TaGaF3 (space group Pm-3m) by GGA-PBEsol (remark: doubtful: a missing or small moment may come from starting with too little spin, or none) => calculated E$_{gap}$ 0.0 eV
tetragonal Pt$_{3}$Ni$_{5}$ (space group I$\bar{4}$m2) by PBEsol+DMFT => highest long-lived on-site d-electron moment in the paramagnetic (PM) phase 0.333 Bohr magnetons, largest instantaneous d-electron local moment 1.060 Bohr magnetons, mass enhancement factor 1.886
hexagonal lanthanum oxysulphide, (0001)-plane biaxial strain: +3% by r²SCAN => unit cell dimension a 4.176 angstrom, cell parameter along the c axis 6.778 angstrom, mass per unit volume 5.546 g/cm^3, average nearest-neighbor distance 2.495 angstrom, shortest O–neighbor distance in the first coordination shell 2.350 angstrom, d$_{max}$ from O to its first coordination shell 2.489 angstrom [observed: unstrained La2O2S (P-3m1): density 5.77 g/cm³; unstrained La2O2S (hexagonal, P-3m1): a = 4.051, c = 6.943 Å]
cubic SrGeBr$_{6}$ (space group Fm$\bar{3}$m) by HSE06 => Poisson's ratio (Voigt–Reuss–Hill average) 0.362
monoclinic Ti$_{2}$PtTe$_{6}$ (space group C2/m), under 6 GPa pressure by HSE06+D3(BJ) (remark: doubtful: this method may have relaxed the cell to another structure than the given one) => V/N 22 Å^3/atom
triclinic C$_{20}$H$_{14}$F$_{4}$O$_{4}$ (space group P$\bar{1}$), under 0.5 GPa pressure by HSE06+D3(BJ) => calculated lowest direct bandgap 3.553 eV
tetragonal Ni$_{7}$Ga (space group I4/mmm) by r²SCAN (remark: doubtful) => G$_{VRH}$ 94.58 GPa, aggregate Young's modulus Y (VRH) 246.1 GPa, C11 284.0 GPa, C12 167.8 GPa, C13 168.5 GPa, C33 279.5 GPa
orthorhombic W$_{3}$Nb$_{3}$Pt$_{2}$ (space group Pmm2) by r2SCAN+SOC => calculated E$_{gap}$ 0.0 eV
BaIrPtO6 (space group P312), +1% biaxial strain in the (0001) plane, other dimensions held by LDA => N(E) within ~0.2 eV of E$_{F}$ 0.798 states/eV per atom, spin polarization near E$_{F}$ 6.25 %, maximum local spin moment 0.400 Bohr magnetons
α-wolfram, uniaxial [111] strain of -2.25%, laterally clamped by SCAN+rVV10 (remark: doubtful) => strain energy E$_{s}$ 15.34 meV/atom
Mn5Ga2Si (space group I4/mmm) by HSE06 => formation energy 0.0 eV per atom
hexagonal HfPo (space group P6$_{3}$/mmc) by GGA-PBEsol => V/N 24 Å^3/atom [observed: volume 23.95 Å³/atom (diffraction)]
trigonal Mn$_{6}$CN$_{2}$ (space group P$\bar{3}$1m), under 10 GPa pressure by rev-vdW-DF2+SOC => magnetization M 1.1 Bohr magnetons per atom
orthorhombic C$_{13}$H$_{6}$F$_{4}$O$_{4}$Te (space group P2$_{1}$2$_{1}$2$_{1}$) by WC => CBM effective mass 4.04 m_e
fluorite-type nickel disilicide by LDA => wavenumber of the lowest-lying optical phonon at the Brillouin zone centre (negative if imaginary) 313.9 cm-1
Hf3Mn2Ag (space group P4/mmm) by HSEsol (remark: without LO-TO splitting) => top zone-centre optical mode 279 cm-1